First-principles data

Task: estimate the r2SCAN result for monoclinic Bi3In3Cd3SeS2 (space group Cm).
Answer: formation energy -0.4 eV per atom

Q: What does PBEsol give for rhombohedral Ge2BiNbO6 (space group R3) (remark: doubtful: it includes the strain energy of another functional's geometry)?
A: The formation energy is -1.6 eV per atom.

Task: estimate the HSE06 result for TiNb2Si2 (space group P4/mbm) (remark: doubtful: it includes the strain energy of another functional's geometry).
Answer: formation energy -0.9 eV per atom

Task: estimate the r²SCAN+D4 result for KLi2SbS4 (space group I-42m) (remark: doubtful: it includes the strain energy of another functional's geometry).
Answer: formation energy -1.1 eV per atom

Q: What does LDA give for tetragonal Ag2MgGeS4 (space group I-4)?
A: The formation energy is -0.6 eV per atom.

Task: estimate the r2SCAN result for trigonal ThCs2I6 (space group P-3m1).
Answer: formation energy -1.8 eV per atom

Task: estimate the r2SCAN result for orthorhombic Al3BSb2As2 (space group Amm2).
Answer: formation energy -0.1 eV per atom

Q: What does r²SCAN+D3(BJ)-ATM+SOC give for Ba2Rh4Ga2AsP (space group Amm2)?
A: The formation energy is -0.9 eV per atom.

Task: estimate the LDA result for trigonal ordered In0.75Ga0.25Sb0.25As0.75 (space group P3m1).
Answer: formation energy -0.1 eV per atom

Task: estimate the PBEsol result for tetragonal ordered ZnS0.6Se0.4 (space group I-4m2).
Answer: formation energy -0.8 eV per atom

Q: What does LDA give for orthorhombic ordered BaSe0.75Te0.25 (space group Pmmm)?
A: The formation energy is -2.0 eV per atom.

Q: What does PBEsol give for rhombohedral WScMg2S6 (space group R3)?
A: The formation energy is -1.1 eV per atom.

Q: What does r²SCAN+D3(BJ) give for K2HgTe2 (space group I4/mmm)?
A: The formation energy is -0.8 eV per atom.

Q: What does PET-MAD-S 1.6 (machine-learned potential) give for monoclinic Al2In2N3P (space group Cm)?
A: The formation energy is -0.6 eV per atom.

Q: What does r²SCAN+D3(BJ) give for monoclinic titanium tritelluride (TiTe3) (space group P21/m)?
A: The formation energy is -0.6 eV per atom.

Task: estimate the rev-vdW-DF2 result for rhombohedral BiInTe2 (space group R-3m).
Answer: formation energy -0.3 eV per atom

Q: What does HSE06 give for trigonal Cu2ScLaO4 (space group P-3m1)?
A: The formation energy is -2.4 eV per atom.

Task: estimate the PBEsol+D3(BJ) result for trigonal ordered K0.5Li2.5Bi (space group P3m1).
Answer: formation energy -0.5 eV per atom

Task: estimate the PET-OMat-S (machine-learned potential) result for B2 PdCu (space group Pm-3m).
Answer: formation energy -0.1 eV per atom
When it is measured, the formation enthalpy is -25.3 kJ/mol, or -0.131 eV/atom.

Q: What does PBEsol give for Au6LiAgZn4 (space group I4/mmm)?
A: The formation energy is -0.3 eV per atom.

Q: What does PBEsol give for BaSrSnTe3 (space group C2/m)?
A: The formation energy is -1.2 eV per atom.

Q: What does PET-OMat-S (machine-learned potential) give for tetragonal SnMoHf (space group I4mm)?
A: The formation energy is -0.2 eV per atom.

Q: What does MACE-MPA-0 (machine-learned potential) give for tetragonal ordered Ge0.5Si0.5O2 (space group I-4)?
A: The formation energy is -2.4 eV per atom.

Task: estimate the r2SCAN result for CaCuAl (space group P-6m2).
Answer: formation energy -0.2 eV per atom